Simulation summary

crystal & space group & case & method & remark & result & lab value \\
\hline
C6H14Cl2N2O2Zn & P-1 & at 3 GPa & r²SCAN+D3(BJ) & doubtful & hole mass (harmonic mean over directions) 4.640 m_e & - \\
Ge3 Ta3 W1 & R3m, no. 160 & - & DFT-PBEsol & - & formation energy 0.1 eV/atom & - \\
O15 Sr1 V10 & Cmce, no. 64 & - & DFT-HSE06 & doubtful & computed band gap 0.6 eV & - \\
As1 C4 Hf1 Zr7 & R3m, no. 160 & - & MACE-MPA-0 (machine-learned potential) & - & lowest optical phonon at the zone centre (negative if imaginary) 98.10 cm⁻¹ & - \\
C1 Cd1 F1 Na1 O3 & P-6m2, no. 187 & - & PBEsol+D3(BJ) & - & electron effective mass 0.42 m_e & - \\
3R-AgInO2 & - & - & DFT-PBEsol & - & volume 15 Å³/atom & volume = 14.63 Å³/atom (diffraction) \\
Co1 In1 Ni1 Sb1 & Pmma, no. 51 & (100) in-plane biaxial strain of +3% & MACE-MPA-0 (machine-learned potential) & - & volume 18 Å³/atom & - \\
Ni3 Te4 & R-3m, no. 166 & - & DFT-PBEsol & - & density of states within about 0.2 eV of the Fermi level 0.703 states/eV per atom & - \\
beta-PbO & Pbcm, no. 57 & (100) in-plane biaxial strain of +2.4% & r²SCAN+rVV10 & - & energy relative to the unstrained cell 6.149 meV/atom; mean in-plane stress, positive in tension 2.244 GPa & - \\
I1 O6 Sr1 Tl1 & P312, no. 149 & - & DFT-r2SCAN & - & formation energy -1.3 eV/atom & - \\
Ag1 Cu7 & R-3m, no. 166 & - & SevenNet-l3i5 (machine-learned potential) & - & bulk modulus 134 GPa & - \\
Ge2 Nb1 Si2 W1 & C2/m, no. 12 & (001) in-plane biaxial strain of -0.8% & DFT-r2SCAN & - & lattice constant a 8.696 Å; lattice constant b 3.273 Å; lattice constant c 6.637 Å; density 9.046 g/cm³; mean distance to the nearest neighbour 2.657 Å; shortest distance from Nb to its first shell of neighbours 2.707 Å & - \\
Au1 Cu1 O1 S1 & R3m, no. 160 & at the lattice parameters of LaCuSO & LDA+U & - & density of states within about 0.2 eV of the Fermi level 0.628 states/eV per atom; mean Fermi velocity 2.788 10⁵ m/s & - \\
La2 Mg1 N1 & P6_3/mmc, no. 194 & - & DFT-PBEsol & - & formation energy -0.7 eV/atom & - \\
trippkeite CuAs2O4 & - & (110) in-plane biaxial strain of +1.5% & rev-vdW-DF2 & - & volume 15 Å³/atom & unstrained CuAs2O4 (P42/mbc): volume = 14.69 Å³/atom (diffraction) \\
PtIn2GeO6 & R3 & +3.6% uniaxial strain along [0001], other dimensions held & vdW-DF2 & - & energy relative to the unstrained cell 5.825 meV/atom; uniaxial stress, positive in tension 3.953 GPa & - \\
Ga1 Pd1 Sc1 & P-6m2, no. 187 & - & WC+SOC & - & density of states within about 0.2 eV of the Fermi level 0.592 states/eV per atom; mean Fermi velocity 4.338 10⁵ m/s & - \\
Ta3Nb2Fe & Cmmm & spins ferromagnetic & DFT-HSE06 & doubtful: it includes the strain energy of another functional's geometry & formation energy 0.1 eV/atom & - \\
Cu1 O2 Pb1 & Cmmm, no. 65 & - & LDA+U & - & volume 13 Å³/atom & - \\
Au3 Zr1 & Pmmn, no. 59 & - & vdW-DF2 & - & volume 21 Å³/atom & - \\
Cu1 Hf1 Si1 & Pnma, no. 62 & - & DFT-r2SCAN & - & computed band gap 0.0 eV & - \\
PtSn4 & Ccce & - & rVV10 & - & density of states within about 0.2 eV of the Fermi level 0.327 states/eV per atom & - \\
In2Ga2Al3P7 & R3m & - & DFT-HSE06 & - & computed band gap 1.8 eV & - \\
Ag2 Al1 Br6 Na1 & Fm-3m, no. 225 & - & DFT-r2SCAN & - & volume 28 Å³/atom & - \\
Cd1 F6 Zr1 & P-31c, no. 163 & - & DFT-PBEsol & - & electron effective mass 0.66 m_e & - \\
La4Ir3Ge & Pmm2 & at 1.5 GPa & DFT-r2SCAN & - & lattice constant a 4.174 Å; lattice constant b 4.336 Å; lattice constant c 10.76 Å; density 10.27 g/cm³; mean distance to the nearest neighbour 2.837 Å; shortest distance from Ge to its first shell of neighbours 2.592 Å & - \\
C18H10Br2N2O4 & P21/c & at 1 GPa & r²SCAN+rVV10 & doubtful: the cell's symmetry or starting geometry may have kept it from a lower structure & computed band gap 0.0 eV & - \\
Br2 Cl2 Cs1 Lu1 & R3m, no. 160 & - & MACE-MPA-0 (machine-learned potential) & - & lowest optical phonon at the zone centre (negative if imaginary) 26.99 cm⁻¹ & - \\
Br2 Cl2 Cs2 F2 Si1 & Fmmm, no. 69 & - & PET-MAD-S 1.6 (machine-learned potential) & without LO-TO splitting & highest zone-center phonon 844 cm-1 & - \\
Ga2 Mg3 Pt3 & Immm, no. 71 & - & PET-OMat-S (machine-learned potential) & - & volume 16 Å³/atom & - \\
Co1 Fe4 Hf1 & F-43m, no. 216 & - & PBEsol+DMFT & - & computed band gap 0.0 eV & - \\
B1 Co2 & I4/mcm, no. 140 & AFM stacking of FM (001) layers & DFT (LDA) & - & density of states within about 0.4 eV of the Fermi level 1.543 states/eV per atom; largest spin moment on one atom 0.126 μB & B1 Co2 (tetragonal CuAl2-type, I4/mcm): ordered moment = 0.8 μB (for Co) \\